AlN in F-43m, (001) biaxial strain, ε∥ = +3%, ε⊥ = 0; DFT-HSE06; computed band gap 4.41 eV [observed: unstrained AlN (zincblende, F-43m): band gap 5.4 eV (298 K)]
ZrAgIn2 in P4/mmm; DFT-PBEsol; direction-averaged ρλ 17.12 10⁻¹⁶ Ω m²; ρλ figure of merit for basal-plane transport 19.63 10⁻¹⁶ Ω m²; ρ0λ along c 13.63 10⁻¹⁶ Ω m²; Poisson's ratio (Voigt–Reuss–Hill average) 0.285; polycrystalline longitudinal sound velocity 4.374 km s⁻¹; polycrystalline shear wave velocity 2.397 km s⁻¹
CaTe2 in I4/mcm; r2SCAN-L; mean atomic volume 31.2 A^3/atom
AgIn in P-1; DFT-PBEsol; mean atomic volume 20.5 A^3/atom
HfSn2S6 in R-3; DFT-r2SCAN; hole eff. mass (directional harmonic avg.) 0.717 m_e
ordered Mg0.75Cd0.25O in P-43m; DFT-PBEsol; elastic stiffness constant C44 61.21 GPa; Poisson's ratio (Voigt–Reuss–Hill average) 0.355; polycrystalline longitudinal sound velocity 6.399 km s⁻¹; polycrystalline shear wave velocity 3.035 km s⁻¹; ΘD (elastic) 433.4 K
Sr2ScNbO6 in Fm-3m; DFT-PBEsol; electron effective mass m* 0.57 m_e
Cd3HgZn2Te5Se in Cm; DFT-HSE06; computed band gap 1.22 eV
ZrWSi in P-62m; DFT-r2SCAN (remark: doubtful); bulk resistivity at room temperature 151.8 micro-ohm cm
NiWO4 in P2/c, +2% biaxial strain in the (001) plane, other dimensions held; TASK (remark: not the ground state); highest spin magnetic moment among all atomic sites 1.731 Bohr magnetons [observed: NiWO4 (P2/c): ordered moment 2.25 μB (for Ni, by neutron diffraction, on a single crystal)]
Ti2Li in I4/mmm; DFT-PBEsol; heat of formation 0.14 eV/atom
HfTaIn4 in P4/mmm, +1% biaxial strain in the (001) plane; r2SCAN-L; mean atomic volume 22.9 A^3/atom
CdZn4O2Te3 in R3m; SevenNet-l3i5 (machine-learned potential); mean atomic volume 23.2 A^3/atom
CsKNaSb in P-3m1, -4.5% uniaxial strain along [11-20]; DFT-PBEsol; softest optical mode frequency at q = 0 (negative if unstable) 34.92 cm-1
CaZrP2O8 in P-3m1; DFT-PBEsol; elastic stiffness constant C33 114.0 GPa; elastic stiffness constant C44 51.60 GPa; Poisson's ratio (Voigt–Reuss–Hill average) 0.275; polycrystalline longitudinal sound velocity 6.574 km s⁻¹; polycrystalline shear wave velocity 3.663 km s⁻¹; ΘD (elastic) 514.7 K
Zn2In2O5 in R3m; MACE-MPA-0 (machine-learned potential); elastic stiffness constant C44 45.74 GPa; Poisson's ratio (Voigt–Reuss–Hill average) 0.351; polycrystalline longitudinal sound velocity 5.675 km s⁻¹; polycrystalline shear wave velocity 2.722 km s⁻¹; ΘD (elastic) 382.8 K
WRh5 in P-62m; HISS; mean atomic volume 13.6 A^3/atom
CoNi2 in I4/mmm, biaxially strained by +0.5% in the (001) plane; DFT-PBEsol; mean atomic volume 10.4 A^3/atom
AlB2PAs2 in Imm2, +2% strain along the [010] axis, no transverse cell relaxation; DFT-r2SCAN; energy difference ΔE with respect to the unstrained lattice 4.872 meV/atom; uniaxial stress (tension positive) 4.925 GPa
Cu5SbTe2 in I4/mmm, constrained to the Ni5SbTe2 lattice; r2SCAN+rVV10; electronic density of states near the Fermi level (within about 0.2 eV) 0.290 states/eV per atom
NaSrAs in F-43m; PBEsol+D3(BJ); static relative permittivity 9.8
ordered Sc0.375In0.375Al0.25N in P2/m; PET-OMat-S (machine-learned potential); ΘD (elastic) 625.1 K
ordered In0.5Ga0.5N in R3m; optB88-vdW; mean atomic volume 14.1 A^3/atom
PtIn2 in Fm-3m; DFT (LDA); mean atomic volume 21.1 A^3/atom [observed: volume 21.37 Å³/atom (diffraction)]